First-principles data

Compound  Space group  Method  Remark  Volume [A^3/atom]  experiment
lanthanum zirconate (La2Zr2O7)  Fd-3m, cubic  PBE0  -  14.2  volume 14.26 Å³/atom (diffraction)
cerium tetraboride (CeB4)  P4/mbm, tetragonal  PET-OMATPES (a learned potential that was trained on r²SCAN), at its own relaxed structure and not DFT's  -  10.5  volume 10.64 Å³/atom (diffraction)
AuCu3-type LuPt3  -  B3LYP  -  17.5  volume 16.33 Å³/atom (diffraction)
zinc indium sulfide (Zn2In2S5)  R3m, rhombohedral  PBE0  -  22.2  volume 22.00 Å³/atom (diffraction)
3R-zirconium dichloride  -  r²SCAN0  -  22.4  volume 21.33 Å³/atom (diffraction)
neodymium ditelluride (NdTe2)  P4/nmm, tetragonal  vdW-DF-cx  -  29.9  volume 29.30 Å³/atom (diffraction)
CsNbB2O6  Pmn21  PBE+D3  -  14.9  volume 14.58 Å³/atom (diffraction)
Fe2BP3O12  P63/m, hexagonal  revPBE+D3  D3 may have made this false  11.7  volume 11.52 Å³/atom (293 K, diffraction)
sodium indium selenide (NaInSe2)  R-3m, rhombohedral  RPBE  -  26.0  volume 23.79 Å³/atom (diffraction)
δ-yttrium sulfide  -  BLYP  -  25.2  volume 23.57 Å³/atom (293 K, diffraction)
α-lanthanum sulfide  -  revPBE+D3  -  24.1  volume 25.78 Å³/atom (diffraction)
hexagonal close-packed osmium  -  r²SCANh  -  13.9  volume 13.99 Å³/atom (diffraction)